## NaMgF3 (sodium magnesium fluoride) (space group Cmcm)
HSE06 results
calculated energy band gap: 9.26 eV

## lithium manganese oxide Li2Mn3O7 (space group P-1)
PBEsol+DMFT at 600 K results
proportion of the DMFT states at the poorer bandgap edge belonging to one kind of magnetic ion: 55 %

## chalcopyrite copper indium telluride
r2SCAN+rVV10 results
volume: 29.8 A^3/atom
observed: volume = 29.33 Å³/atom (diffraction)

## SrCa2Rh6P6 (space group Immm)
PBEsol+DMFT at 600 K with a fixed double counting, paramagnetic results
DMFT spectral gap in the paramagnetic state: 0.0 eV
m*/m_band (DMFT): 1.10
Sommerfeld coefficient γ per formula unit from DMFT: 22.2 mJ/(mol K²)
instantaneous local moment (DFT+DMFT): 1.185 μ_B
local magnetic moment at long times in dynamical mean-field theory: 0.09 μ_B

## ZrFe6Sn6 intermetallic (space group P6/mmm)
r2SCAN results
density: 8.50 g/cc
E_compound − E_competing phases: 59 meV per atom
cohesive energy: 4.14 eV/atom
electronic DOS g(EF): 0.23 per eV per atom

## orthorhombic terbium chromite
r2SCAN results
remark: 4f moments left out
magnetization M: 0.00 μB/atom

## gadolinium copper oxide GdCuO2 (space group R-3m)
r2SCAN+U results
magnetization M: 0.00 μB/atom

## WC-type HfS (space group P-6m2)
r2SCAN results
critical strain at the ideal tensile strength: 36 %
ideal tensile strength along the c axis: 50.2 GPa